| crystal | symmetry | system | theory | volume [Å³ per atom] | measured |
|---|---|---|---|---|---|
| gold(III) chloride | P2₁/c, monoclinic | at 1 GPa | HSE06+D3 | 25.9 | AuCl3 (P21/c) at ambient pressure: volume = 26.81 Å³/atom (diffraction) |
| Al₅CuIrTi | P3m1, trigonal | +1% biaxial strain parallel to (0001) | PET-OMAD-S (machine-learned potential) | 15.4 | - |